Simulation summary

When Ag1 Sc1 Te2 (R3m) is calculated with TPSSh, the calculated smallest direct gap is 1.617 eV.

We ran r2SCAN0 on Rb2HfIBr5 (I4mm) (+0.75% shear strain between [110] and [001]) and found that its calculated smallest direct gap is 4.729 eV.

We ran LDA (VWN) on As4 Ge1 S1 Te6 (P-3m1) and found that its calculated smallest direct gap is 0.414 eV.

When Rb4HCl3 (Cmmm) (at 8 GPa) is calculated with HSE06 hybrid DFT, the calculated smallest direct gap is 5.369 eV.

When As4 Ga5 N1 (I-4) is calculated with r2SCAN+SOC, the calculated smallest direct gap is 0.714 eV.

We ran B1WC on Ca1 Cd2 Cs2 S4 (C2/m) and found that its calculated smallest direct gap is 2.943 eV.

We ran B3PW91 on CuAgGa2Br8 (C2) (at 3 GPa) and found that its calculated smallest direct gap is 3.726 eV.

When Au2 Cs3 P2 Rb1 (Pm) (biaxially strained by +1.5% in the (001) plane) is calculated with HSE06 hybrid DFT, the calculated smallest direct gap is 1.454 eV.

When Al1 Si1 Te3 (C2/m) (biaxially strained by +1% in the (001) plane) is calculated with GW (G0W0@HSE06), the calculated smallest direct gap is 2.042 eV.

When AlBiSe (P21/m) is calculated with rVV10, the calculated smallest direct gap is 0.510 eV.

We ran MGGAC on Mo2 O8 Zr1 (Pmn21) (uniaxial strain ε = +1% along [010]) and found that its calculated smallest direct gap is 3.977 eV.

We ran HSE06 hybrid DFT on wurtzite BP ((0001) plane strained biaxially by -3%, remaining dimensions unchanged) and found that its calculated smallest direct gap is 3.582 eV. In experiments on BP (F-43m), the smallest direct gap is 4.25 eV (film, photo- and electroreflectance).

We ran GW (G0W0@HSE06) on Ga2AlInAs3Sb (Cm) (+1% biaxial strain in the (100) plane) and found that its calculated smallest direct gap is 1.019 eV.

We ran HSE06 hybrid DFT on HfZr2TiO8 (Pm) and found that its calculated smallest direct gap is 5.264 eV.

We ran r2SCAN meta-GGA on wurtzite ZnS (P63mc) (+1% biaxial strain in the (10-10) plane) and found that its calculated smallest direct gap is 2.659 eV. Measurements on unstrained ZnS (2H, P63mc) find a band gap of 3.91 eV (2 K, gap at Gamma).

When Na2 Si1 Te4 Zn1 (I-4) is calculated with MS0, the calculated smallest direct gap is 2.397 eV.

When Ag1 F5 K2 Rb2 (C2/m) is calculated with HSE06 hybrid DFT, the calculated smallest direct gap is 4.878 eV.

We ran DD-r2SCANH on Mg3Zn2S5 (R-3m) and found that its calculated smallest direct gap is 3.468 eV.

We ran GGA-PBEsol on ScInW2O8 (P-3m1) and found that its calculated smallest direct gap is 3.182 eV.

When H6 K1 Li1 Rb1 Rh1 (P3m1) is calculated with HSE06 hybrid DFT, the calculated smallest direct gap is 4.585 eV.

We ran GGA-PBEsol on Sr2LaTaO6 (R-3) (on the lattice of Ca2LaTaO6) and found that its calculated smallest direct gap is 4.153 eV.

When Ba6 S5 Te1 (C2/m) is calculated with HSE06 hybrid DFT, the calculated smallest direct gap is 2.964 eV.

We ran GAM on Au1 Cs1 F6 (R-3) ((10-10) plane strained biaxially by -3%, remaining dimensions unchanged) and found that its calculated smallest direct gap is 2.312 eV.

When Ga6 In1 P7 (R3m) (biaxially strained by +1% in the (0001) plane) is calculated with HSE06 hybrid DFT, the calculated smallest direct gap is 1.915 eV, the energy relative to the unstrained cell is 2.478 meV/atom and the mean in-plane stress, positive in tension is 1.850 GPa.

When Al1 P1 (P42/mnm) is calculated with SCAN+rVV10, the calculated smallest direct gap is 2.161 eV. In the lab, Al1 P1 (F-43m) shows a smallest direct gap of 3.6 eV (298 K).

When Al1 Ga1 N2 (R3m) (at 2 gigapascals) is calculated with HSE06 hybrid DFT, the calculated smallest direct gap is 4.154 eV.

We ran HSE06 hybrid DFT on RbAgS (P-6m2) and found that its calculated smallest direct gap is 1.376 eV.

When In4 S1 Se3 (R3m) (uniaxial strain ε = -0.5% along [11-20]) is calculated with r2SCAN+D3(BJ), the calculated smallest direct gap is 0.946 eV.

When Ag1 Cl4 K3 (Cmmm) (at the lattice parameters of K3NaCl4) is calculated with DFT-LDA, the calculated smallest direct gap is 2.753 eV.

When Ag8 F6 S1 (R-3) is calculated with GGA-PBEsol (remark: doubtful: the gap is so narrow that the bands may be crossed or inverted), the calculated smallest direct gap is 0.276 eV.

When wurtzite BeSe ((11-20) plane strained biaxially by +3%, remaining dimensions unchanged) is calculated with WC, the calculated smallest direct gap is 3.556 eV. As measured, unstrained BeSe (zincblende, F-43m) has a smallest direct gap of 5.5 eV (direct gap at zone centre).

We ran TASK on Al2 Ga1 N3 (P3m1) (uniaxial strain ε = -1% along [0001]) and found that its calculated smallest direct gap is 4.409 eV. As measured, Al2 Ga1 N3 (alloy, P63mc) has a band gap of 4.87 eV (film, optical transmittance and reflectance).